{"formula": "Ti2SnN", "sg": "R-3m", "xc": "DFT (PBEsol)", "remark": "without LO-TO splitting", "top zone-centre optical mode [cm-1]": 609}
{"formula": "Zn3Al2S5Se", "sg": "R3", "case": "under biaxial strain of -1.5% in the (0001) plane, other dimensions fixed", "xc": "r2SCAN+D3(BJ)", "computed minimum vertical band gap [eV]": 3.102}
{"formula": "CaIn2SnO6", "sg": "R3", "case": "(10-10) biaxial strain, ε = +0.75%", "xc": "DFT (PBEsol)", "strain energy per atom [meV atom⁻¹]": 0.993, "mean in-plane normal stress in the tension-positive convention [GPa]": 1.625}
{"formula": "2H-SnS2", "case": "ε_[11-20] = +1.6%, uniaxial", "xc": "PBEsol on HSE06 bands + spin-orbit coupling", "direction-averaged μ_e at room temperature [cm² V⁻¹ s⁻¹]": 73.00, "electron mobility parallel to the applied stress at room temperature [cm² V⁻¹ s⁻¹]": 116.1, "average electron mobility perpendicular to the stress at room temperature [cm² V⁻¹ s⁻¹]": 51.44, "directionally averaged hole mobility at room temperature [cm² V⁻¹ s⁻¹]": 10.56, "μ_p (∥ stress, 300 K) [cm² V⁻¹ s⁻¹]": 3.319, "average hole mobility perpendicular to the stress at room temperature [cm² V⁻¹ s⁻¹]": 14.19, "measured": "unstrained SnS2 (P-3m1): electron mobility = 50 cm²/(V s) (single crystal)"}
{"formula": "2H-NbS2", "case": "(0001) biaxial strain, ε = -2.4%", "xc": "rVV10", "atomic volume [Å³ per atom]": 19}
{"formula": "Ta2WVC4", "sg": "Cmmm", "xc": "DFT (PBEsol)", "E_form [eV atom⁻¹]": -0.4}
{"formula": "WTiMoS6", "sg": "P3m1", "xc": "GFN1-xTB (tight binding)", "remark": "doubtful: it relaxed to a cell whose proportions differ from the given one's by over 8%", "bulk modulus [GPa]": 57}
{"formula": "La2Rh2Ag", "sg": "P2/m", "case": "(001) biaxial strain, ε = -1.2%", "xc": "DFT (PBEsol)", "remark": "doubtful: it relaxed to a cell whose proportions differ from the given one's by over 8%", "atomic volume [Å³ per atom]": 22}
{"formula": "SnC2N2S2", "sg": "P-1", "xc": "r2SCAN+rVV10", "remark": "without LO-TO splitting", "top zone-centre optical mode [cm-1]": 2146}
{"formula": "AlB2-type CaSi2", "sg": "P6/mmm", "xc": "DFT-LDA", "frequency of the lowest Γ-point optical mode (negative values denote imaginary frequencies) [cm-1]": -59.02}
{"formula": "MgCdS2", "sg": "P-4m2", "case": "-3.6% biaxial strain in the (001) plane", "xc": "hybrid DFT (HSE06)", "computed band gap [eV]": 3.0}
{"formula": "AuIn", "sg": "P63/mmc", "xc": "PET-OMat-S (machine-learned potential)", "atomic volume [Å³ per atom]": 24}
{"formula": "In4B2N4AsP", "sg": "Cm", "xc": "HSEsol", "computed minimum vertical band gap [eV]": 0.348}
{"formula": "Sc2ZnSnO6", "sg": "R3", "case": "ε_[0001] = +1%, uniaxial", "xc": "DD-r2SCANH", "computed band gap [eV]": 5.8}
{"formula": "ZnSeSC2O6F6", "sg": "R3", "xc": "HSE06+D3(BJ)", "atomic volume [Å³ per atom]": 14}
{"formula": "Mg3Cu2In", "sg": "P4/mmm", "xc": "DFT (r2SCAN)", "remark": "without LO-TO splitting", "top zone-centre optical mode [cm-1]": 269}
{"formula": "La2OSe2", "sg": "Ibam", "xc": "DFT (r2SCAN)", "electron band mass [m0]": 0.44}
{"formula": "Zr3TiP2Te4", "sg": "Pm", "case": "keeping the Zr3TiP2Se4 lattice", "xc": "r2SCAN+D3(BJ)", "frequency of the lowest Γ-point optical mode (negative values denote imaginary frequencies) [cm-1]": 88.55}
{"formula": "Sr2CuInO3S", "sg": "P4/nmm", "case": "+1.6% biaxial strain in the (001) plane", "xc": "DFT (r2SCAN)", "computed band gap [eV]": 1.1, "measured": "unstrained Sr2CuInO3S (P4/nmm): band gap = 2.29 eV (powder, diffuse reflectance)"}
{"formula": "Al3NP2", "sg": "P3m1", "case": "(0001) biaxial strain, ε = -2%", "xc": "DFT (PBEsol)", "atomic volume [Å³ per atom]": 16}
{"formula": "SrGa2S2Se2", "sg": "Cccm", "xc": "SG4", "electron band mass [m0]": 0.41}
{"formula": "Sc2GeSe", "sg": "P6_3/mmc", "case": "keeping the Sc2GeTe lattice", "xc": "r2SCAN+SOC", "computed band gap [eV]": 0.0}
{"formula": "MnIrPtAu", "sg": "Pmmm", "xc": "r2SCAN+SOC", "remark": "not the ground state", "near-Fermi-level density of states (DOS, window half-width ≈ 0.2 eV) [states/eV per atom]": 0.899, "maximum atom-resolved spin moment [Bohr magnetons]": 3.998, "largest single-atom μ_orb (magnitude) [Bohr magnetons]": 0.041}
{"formula": "Mo2GaC MAX phase", "sg": "P6_3/mmc", "xc": "DFT (PBEsol)", "atomic volume [Å³ per atom]": 13}
{"formula": "Ti2PdIn", "sg": "P4/mmm", "xc": "hybrid DFT (HSE06)", "remark": "doubtful: it includes the strain energy of another functional's geometry", "E_form [eV atom⁻¹]": -0.4}
{"formula": "Ta2WMo2C5", "sg": "P3m1", "xc": "rSCAN", "remark": "doubtful: it includes the strain energy of another functional's geometry", "E_form [eV atom⁻¹]": -0.3}
{"formula": "Cu", "xc": "DFT (PBEsol)", "mass per unit volume [g/cc]": 9.290, "average nearest-neighbor distance [Å]": 2.523, "length of lattice vector a [Å]": 3.568, "average distance from the Cu site to its 12 nearest neighbors [Å]": 2.523, "measured": "density = 8.96 g/cm³ (fc cubic, 293 K), a = 3.6 Å (fcc, 293 K)"}
{"formula": "Au4S4I3Br", "sg": "P1", "xc": "PET-MAD-S 1.6+D3(BJ) (machine-learned potential)", "E_form [eV atom⁻¹]": -0.2}
{"formula": "In3Ga2As2Sb3", "sg": "R3m", "xc": "SevenNet-0 (machine-learned potential)", "second-order elastic constant C44 [GPa]": 13.95, "Hill-averaged Poisson ratio": 0.339, "empirical Vickers hardness estimate [GPa]": 2.192, "polycrystalline longitudinal elastic wave velocity v_l [km s⁻¹]": 3.346, "transverse wave speed c_T in a polycrystalline solid [km s⁻¹]": 1.651, "Debye characteristic temperature from elastic data [K]": 175.4}
{"formula": "YInGaAlAs4", "sg": "Pm", "xc": "DFT-LDA", "harmonic mean of the directional hole effective masses [m0]": 0.718}
{"formula": "FeNi2Ag", "sg": "R-3m", "xc": "EAM (force field)", "remark": "without LO-TO splitting", "top zone-centre optical mode [cm-1]": 276}
{"formula": "Ga5P3Sb2", "sg": "R3m", "case": "+0.8% uniaxial strain along [11-20]", "xc": "DFT (r2SCAN)", "remark": "without LO-TO splitting", "top zone-centre optical mode [cm-1]": 364}